According to HSE06@PBE, Hf2MgO5 (Cmcm) (external pressure of 7.5 GPa) has a theoretical lowest direct bandgap of 6.687 eV.

According to HSE, AlGa5N6 (R3) has a theoretical lowest direct bandgap of 3.589 eV.

At the HSE level, a 2D sheet of Br4Hf2N4TiZr shows a theoretical lowest direct bandgap of 2.519 eV.

At the GGA-PBE level, Al2GaLuO6 (R3) shows a theoretical lowest direct bandgap of 3.893 eV.

According to rSCAN, a 2D sheet of S8Sn3Zr (-2.4% in-plane biaxial strain) has a theoretical lowest direct bandgap of 1.644 eV.

At the WC level, AlN (Fm-3m) shows a theoretical lowest direct bandgap of 5.496 eV. Measurements on AlN (F-43m) find a smallest direct gap of 5.93 eV (film, spectroscopic ellipsometry).

According to HSE06+D3(BJ), monoclinic HfO2 (P21/c) (uniaxial strain ∥ [010]: +2.4%, transverse dimensions constant) has a theoretical lowest direct bandgap of 5.720 eV. Measurements on unstrained HfO2 (monoclinic, P21/c) find a smallest direct gap of 5.61 eV (powder, 300 K, diffuse reflectance).

At the HSE level, O6Pb2SbSc (P4/mmm) shows a theoretical lowest direct bandgap of 3.386 eV.

According to GGA-PBE, HfO6PbSr2 (Amm2) has a theoretical lowest direct bandgap of 1.571 eV.

At the GW (G₀W₀@PBE) level, GeS2 (P42/nmc) shows a theoretical lowest direct bandgap of 2.395 eV.

According to PBE+rVV10L, GeN2OSi (Cc) (ε_biax = +1.5% in the (001) plane) has a theoretical lowest direct bandgap of 3.579 eV.

At the HSE level, Cd2S2SeZn (P3m1) shows a theoretical lowest direct bandgap of 1.605 eV.

According to HSE06@PBE, Al3InN4 (I4/mmm) (uniaxially strained by +1.2% along [001]) has a theoretical lowest direct bandgap of 4.663 eV.

According to GW (G₀W₀@PBE), MgZnO2 (P3m1) (+1.2% uniaxial strain along [0001]) has a theoretical lowest direct bandgap of 3.375 eV. Measurements on MgZnO2 (alloy, P63mc) find a band gap of 4.5 eV (film).

According to HSE06@PBE, CdZn3Te4 (Cm) (-2.25% biaxial strain in the (001) plane) has a theoretical lowest direct bandgap of 1.897 eV.

According to HSE06@PBE, Cd2ClI3 (R-3m) (+1.6% biaxial strain in (0001), no Poisson relaxation) has a theoretical lowest direct bandgap of 2.781 eV.